First-principles data

At the r2SCAN+D3(BJ) level, Ge3SSe3Te2 [P3m1] (-2.4% biaxial strain in the (0001) plane) shows an ε$_{zz}$ (z normal to the (0001) plane) of 1.492 %. At the r²SCAN level, Hf$_{2}$GaC [R3m] (at 8 GPa) shows a ⟨v$_{F}$⟩ of 6.310 10⁵ m/s. According to r2SCAN+D3(BJ), Nb$_{2}$W$_{2}$S$_{5}$Se$_{3}$ [P3m1] (at 3 GPa) has a volume per atom of 18.4 Å3/atom. According to SG4, ZrNbGaC [P$\bar{3}$m1] (P3m1 order with 0% unlike pairs) has a DOS within ~0.4 eV of E$_{F}$ of 0.369 states/eV per atom. According to PBEsol, Mn$_{2}$Rh$_{3}$Ge [P$\bar{3}$m1] (at 9 GPa) has a DOS within ~0.2 eV of E$_{F}$ of 0.323 states/eV per atom, a spin polarisation near the Fermi level of 45.79 %, a largest local magnetic moment (spin contribution) of 3.561 μ_B, a magnetocrystalline anisotropy energy (MAE, easy axis positive) of 0.022 meV/atom, a MAE density (easy axis if positive) of 0.278 MJ/m³ and an orbital magnetic moment of the most magnetic element of 0.022 μ_B. According to MACE-MPA-0 (machine-learned potential), HfSnGe$_{2}$O$_{8}$ [C2/m] has a lowest q = 0 optical phonon frequency ν$_{opt}$ (minus sign if imaginary) of 95.74 cm-1. At the vdW-DF-cx level, TaMnSe$_{5}$ [P2$_{1}$/m] (spins ferromagnetic) shows a DOS within ~0.4 eV of E$_{F}$ of 0.336 states/eV per atom, a spin polarisation near the Fermi level of 42.26 % and a largest local magnetic moment (spin contribution) of 3.486 μ_B. According to HSE06, WZ InAs has a calculated bandgap energy of 0.19 eV. As measured, InAs (wurtzite, P63mc) has a band gap of 0.44 eV (nanostructure, 300 K, polarized photocurrent spectroscopy). According to PBEsol, Ba$_{2}$CoPtN [P4/mmm] (at 2 GPa) has a DOS within ~0.4 eV of E$_{F}$ of 0.435 states/eV per atom and a largest local magnetic moment (spin contribution) of 0.757 μ_B. According to SevenNet-l3i5 (machine-learned potential), Ti$_{4}$Mo$_{3}$ [C2/m] (-3% biaxial strain in the (100) plane) has a volume per atom of 15.7 Å3/atom. At the HSE06 level, RbCrI3 [C2/m] (spins ferromagnetic) shows a net spin moment of 0.80 Bohr magnetons per atom. At the r²SCAN level, BaPdSiGe₂ [#107] (+2.25% biaxial strain parallel to (001)) shows a calculated bandgap energy of 0.00 eV. At the PBEsol level, NiPd$_{5}$Si$_{3}$ [I$\bar{4}$m2] shows an enthalpy of formation of -0.61 eV atom⁻¹. According to SCAN, Mo2N [I41/amd] (+1.2% shear strain between [110] and [001]) has a DOS within ~0.2 eV of E$_{F}$ of 0.657 states/eV per atom. At the PBEsol level, Lu6As3Sb2Bi [C2/m] shows a DOS within ~0.4 eV of E$_{F}$ of 0.182 states/eV per atom. At the PBEsol level, CdZn$_{5}$Se$_{4}$Te$_{2}$ [P31m] (-0.8% biaxial strain in the (0001) plane) shows an effective mass of electrons of 0.09 m_e. At the r²SCAN level, Ta4InC2As [P-6m2] shows a DOS within ~0.2 eV of E$_{F}$ of 0.364 states/eV per atom, a shear modulus (VRH average) of 110.1 GPa, a polycrystalline Young's modulus (Hill) of 278.4 GPa, an elastic stiffness coefficient c$_{11}$ of 316.2 GPa, an elastic stiffness coefficient c$_{12}$ of 84.08 GPa and an elastic stiffness coefficient c$_{13}$ of 169.2 GPa. At the rVV10 level, alpha-PbO [P4/nmm] (+2% uniaxial strain along [100], other dimensions held) shows an effective mass of electrons of 0.31 m_e. At the r2SCAN-L level, IrAgNi$_{2}$Al$_{4}$ [I4mm] shows an enthalpy of formation of -0.50 eV atom⁻¹. At the LDA level, ZrPt2Cu [I4/mmm] shows a DOS within ~0.2 eV of E$_{F}$ of 0.392 states/eV per atom and a ⟨v$_{F}$⟩ of 5.441 10⁵ m/s. At the LDA level, Mg$_{2}$HgO$_{3}$ [P2/m] shows an enthalpy of formation of -2.02 eV atom⁻¹. At the SCAN+rVV10 level, WIr$_{2}$ [C2/m] shows a DOS within ~0.2 eV of E$_{F}$ of 0.729 states/eV per atom. According to r²SCAN, KBe$_{2}$BO$_{3}$F$_{2}$ [R32] (started as C2) has a relative energy E$_{rel}$ (reference: R$\bar{3}$c structure) of 0.00 meV/atom. At the r²SCAN level, Cu3AsS2Se2 [Fmm2] (+2.4% biaxial strain in the (100) plane, other dimensions held) shows an average distance from each atom to its closest neighbor of 2.341 angstrom, a smallest first-neighbour distance of selenium of 2.435 angstrom and a longest center-to-vertex distance in the Se coordination polyhedron of 2.465 angstrom. According to PBEsol, Pb3Cd2S2Te3 [Cm] has a calculated bandgap energy of 0.22 eV. According to PET-OMAD-S+D3(BJ) (machine-learned potential), Hg$_{2}$PbSiP$_{4}$ [I$\bar{4}$] has an enthalpy of formation of 0.11 eV atom⁻¹. According to PBEsol, Li$_{5}$NI$_{2}$ [Immm] (on the lattice of Li5NBr2) has an effective mass of electrons of 0.38 m_e. According to PET-OMat-S (machine-learned potential), LaNiGe [P6$_{3}$/mmc] has an enthalpy of formation of -0.72 eV atom⁻¹. At the PET-MAD-S 1.6 (machine-learned potential) level, NaBaLaBr6 [P3] shows a shear modulus (VRH average) of 14.59 GPa, a polycrystalline Young's modulus (Hill) of 37.84 GPa, an elastic stiffness coefficient c$_{11}$ of 46.70 GPa, an elastic stiffness coefficient c$_{12}$ of 21.34 GPa, an elastic stiffness coefficient c$_{13}$ of 24.06 GPa and an elastic stiffness coefficient c$_{33}$ of 46.50 GPa. At the r²SCAN level, NpCo$_{2}$ [Fd$\bar{3}$m] (+2.25% biaxial strain in the (001) plane, other dimensions held) shows a net spin moment of 0.62 Bohr magnetons per atom. According to G0W0+BSE, InAlO3 [R3c] (-2% biaxial strain in the (10-10) plane) has a n$_{BSE}$(589 nm) of 1.942. According to HSE06, ordered Cd$_{0.2}$Zn$_{0.8}$O [I4/mmm] (+2% biaxial strain in the (001) plane) has a calculated bandgap energy of 1.64 eV.